Simulation summary

With vdW-DF-cx, we obtain for a (11-20)-oriented surface of RbLi2BiCl6 [R-3] (film thickness 9.9 Å) a computed smallest direct gap of 2.742 eV. Calculations on AgH3NBr [P21/m] with DFT (PBEsol) yield a computed smallest direct gap of 2.531 eV. Calculations on a (010)-oriented surface of Cu2CdGeSSe3 [Cm] (film thickness 4.0 Å) with HSE06 hybrid DFT yield a computed smallest direct gap of 2.760 eV. With HISS+SOC, we obtain for BaMgSi [Pnma] a computed smallest direct gap of 0.471 eV. Calculations on a 2D sheet of scandium bromide (ScBr3) [R-3] (layer count 1) with rVV10 yield a computed smallest direct gap of 2.972 eV. When bulk ScBr3 (R-3) is measured, the optical gap is 3.5 eV (p to d band edge, approximate, optical absorption). With HSE06 hybrid DFT, we obtain for a (110)-oriented surface of Ti2GeO6 [C2/c] (film thickness 7.7 Å) a computed smallest direct gap of 5.427 eV. Calculations on a (100)-oriented surface of HgZn4S4Se [Imm2] (film thickness 7.8 Å) with HSE06 hybrid DFT yield a computed smallest direct gap of 2.484 eV. With DFT (PBEsol), we obtain for a (110)-oriented surface of Ba2Hf3O8 [C2/m] (film thickness 11.4 Å) (remark: doubtful: two programs disagree under PBEsol) a computed smallest direct gap of 3.796 eV. With r²SCAN+D3(BJ)-ATM, we obtain for a (001)-oriented surface of NaLiZnSe2 [C2/m] (film thickness 7.9 Å) a computed smallest direct gap of 2.402 eV. Calculations on a (11-20)-oriented surface of Ba4SiGe [R-3m] (film thickness 11.1 Å) with HSE06 hybrid DFT yield a computed smallest direct gap of 0.368 eV. Calculations on SrTiN2 [P4/nmm] with HSE06 hybrid DFT yield a computed smallest direct gap of 1.988 eV. Experimentally, it has a band gap of 1.63 eV (polycrystal, optical absorption edge). With rev-vdW-DF2, we obtain for a 2D sheet of Ag2BrI [P63mc] (layer count 1) a computed smallest direct gap of 1.570 eV.